rhombohedral AgNaBr2 [#166], point defect S_Br, 1 in 14 / DFT (PBEsol) / a 4.113 Å / c-axis lattice parameter 19.65 Å / average of the 6 shortest interatomic distances from the doping site 2.699 Å / volume change per atom -1.575 %
tetragonal Pb2MoWO8 [#82] / r2SCAN meta-GGA / a 5.475 Å / c-axis lattice parameter 12.04 Å
monoclinic Pb5S4Se [#12] / DFT (PBEsol) / a 7.271 Å / b-axis length 4.198 Å / c-axis lattice parameter 17.30 Å
monoclinic MoSSe [#8], point defect I_S (site 4 of 4), 1 in 8 / PBE+D3(BJ) / a 25.95 Å / b-axis length 3.230 Å / c-axis lattice parameter 5.597 Å / average of the 3 shortest interatomic distances from the doping site 2.767 Å / volume change per atom 3.240 %
rhombohedral Ba2HF3 [#160] / DFT (PBEsol) / a 4.368 Å / c-axis lattice parameter 21.38 Å / D_calc 4.691 g/cm³ / average distance from each atom to its closest neighbor 2.670 Å / separation of the closest pair of atoms 2.667 Å
Rh5Ga2As [Pbam] / DFT (PBEsol) / a 5.385 Å / b-axis length 10.13 Å / c-axis lattice parameter 4.024 Å
trigonal TiSeTe [#164], under +1% of biaxial strain in the (0001) plane (on the ordered crystal's own axes) / PBE+D3(BJ) / a 3.600 Å / c-axis lattice parameter 12.76 Å
BeZnS2 [P3m1], under -3% of biaxial strain in the (0001) plane / DFT (PBE) / a 3.531 Å / c-axis lattice parameter 6.112 Å
ZnGa2S4, Al substituting for Zn in a sheet, 1 in 4 / DFT (PBEsol) / a 3.679 Å / z_max − z_min of the atomic positions 9.028 Å / average of the 6 shortest interatomic distances from the doping site 2.421 Å / ΔA_atom/A_atom 1.317 %
columbite titanium(IV) oxide / r2SCAN meta-GGA / a 4.549 Å / b-axis length 5.516 Å / c-axis lattice parameter 4.910 Å / D_calc 4.306 g/cm³ / average distance from each atom to its closest neighbor 1.881 Å / separation of the closest pair of atoms 1.881 Å [experiment: a = 4.531, b = 5.501, c = 4.906 Å (powder, on the paper's own axes), density = 4.39 g/cm³ (srilankite)]
trigonal In3As2Sb [#156] / DFT (PBEsol) / a 4.399 Å / c-axis lattice parameter 21.71 Å
tetragonal LaNiSi [#109] / DFT (PBE) / a 4.192 Å / c-axis lattice parameter 14.01 Å [experiment: a = 4.18, c = 14.078 Å (powder XRD)]
GaB4N3P2 [R3m], Al substituting for Ga, 1 in 4 / DFT (PBEsol) / a 2.955 Å / c-axis lattice parameter 36.75 Å / average of the 3 shortest interatomic distances from the doping site 1.824 Å / volume change per atom -0.359 %
gallium monoselenide, point defect Si_Ga in a sheet, 1 in 18 / DFT (PBE) / a 3.843 Å / z_max − z_min of the atomic positions 4.872 Å / average of the 4 shortest interatomic distances from the doping site 2.402 Å / ΔA_atom/A_atom 1.022 %
rhodium monogermanide, film, in (001) orientation,, about 10 Å thick / DFT (PBE) / a 3.357 Å / b-axis length 5.711 Å / average distance from each atom to its closest neighbor 2.468 Å / z_max − z_min of the atomic positions 8.472 Å
monoclinic dichromium pentafluoride [#15] / r2SCAN meta-GGA / a 7.825 Å / b-axis length 7.414 Å / c-axis lattice parameter 7.115 Å [experiment: a = 7.753, b = 7.523, c = 7.448 Å (2 K, neutron powder diffraction, on the paper's own axes)]
trigonal Ga4Al2N3P3 [#156] / DFT (PBEsol) / a 3.480 Å / c-axis lattice parameter 17.31 Å
C40 tantalum disilicide [#180] / DFT (PBE) / a 4.808 Å / c-axis lattice parameter 6.595 Å / D_calc 8.948 g/cm³ / average distance from each atom to its closest neighbor 2.583 Å / separation of the closest pair of atoms 2.566 Å [experiment: a = 4.781, c = 6.567 Å (single crystal, single-crystal X-ray diffraction), density = 9.1 g/cm³ (ceramic, 298 K)]
trigonal Al3AsP2 [#156], point defect Sn_P (site 1 of 2), 1 in 18 / r2SCAN meta-GGA / a 3.946 Å / c-axis lattice parameter 9.594 Å / average of the 4 shortest interatomic distances from the doping site 2.591 Å / volume change per atom 1.464 %
trigonal Mg2CdZnO4 [#156], point defect Cl_O (next to 1 Mg and 3 Zn), 6.25% Cl / DFT (PBEsol) / a 3.356 Å / c-axis lattice parameter 11.03 Å / average of the 4 shortest interatomic distances from the doping site 2.382 Å / volume change per atom 4.263 %
cubic TiNbCo4 [#216], point defect Zr_Nb, 1 in 4 / DFT (PBEsol) / a 6.631 Å / average of the 16 shortest interatomic distances from the doping site 2.814 Å / volume change per atom 0.938 %
rhombohedral SnGe2Si5 [#160], point defect Sb_Sn, 1 in 4 / DFT (PBE) / a 4.033 Å / c-axis lattice parameter 39.20 Å / average of the 4 shortest interatomic distances from the doping site 2.601 Å / volume change per atom -0.163 %
trigonal WMoSeTe3 [#156], point defect Bi_Te (site 3 of 3), 1 in 12 / rev-vdW-DF2 / a 3.468 Å / c-axis lattice parameter 13.92 Å / average of the 3 shortest interatomic distances from the doping site 2.877 Å / volume change per atom 0.275 %
alpha-arsenic / rev-vdW-DF2 / a 3.823 Å / c-axis lattice parameter 10.39 Å / D_calc 5.676 g/cm³ / average distance from each atom to its closest neighbor 2.558 Å / average spacing between neighboring layers 3.463 Å [experiment: a = 3.76, c = 10.55 Å (α (A7), hexagonal axes), density = 5.72 g/cm³ (A7, 298 K)]
tetragonal hafnium(IV) carbide [#139], point defect Sc_Hf, under +0.5% of biaxial strain in the (001) plane, 25% Sc / DFT (PBEsol) / a 3.272 Å / c-axis lattice parameter 4.609 Å / average of the 6 shortest interatomic distances from the doping site 2.318 Å / volume change per atom -0.060 %
Na3AlP2 [C2/c], As substituting for P, 1 in 8 / DFT (PBEsol) / a 9.064 Å / b-axis length 13.22 Å / c-axis lattice parameter 6.032 Å / average of the 2 shortest interatomic distances from the doping site 2.517 Å / volume change per atom 1.003 %
hexagonal Mn3Ni3AsP2 [#174], point defect Cu_Ni, 1 in 9 / DFT (PBE) (remark: not the ground state) / a 5.981 Å / c-axis lattice parameter 3.487 Å / average of the 4 shortest interatomic distances from the doping site 2.345 Å / volume change per atom 0.536 %
vacancy-ordered double perovskite rubidium hexaiodoplatinate(IV), point defect Cl_I, 1 in 24 / DFT (PBEsol) / a 11.12 Å / average nearest-neighbor distance at the doped site 2.373 Å / volume change per atom -0.847 %
orthorhombic LiC [#71], point defect Al_C, under -1.5% of biaxial strain in the (100) plane, 1 in 16 / DFT (PBE) / a 3.777 Å / b-axis length 4.757 Å / c-axis lattice parameter 5.286 Å / average nearest-neighbor distance at the doped site 1.836 Å / volume change per atom 3.315 %
chalcopyrite GaAlP2 / DFT (PBEsol) / a 5.455 Å / c-axis lattice parameter 10.91 Å
AlB2-type hafnium diboride [#191], point defect O_B, 1 in 16 / r2SCAN meta-GGA / a 3.202 Å / c-axis lattice parameter 3.424 Å / average of the 3 shortest interatomic distances from the doping site 2.012 Å / volume change per atom 1.948 %
tetragonal W2Cr2CN [#99] / DFT (PBE) / a 2.986 Å / c-axis lattice parameter 7.324 Å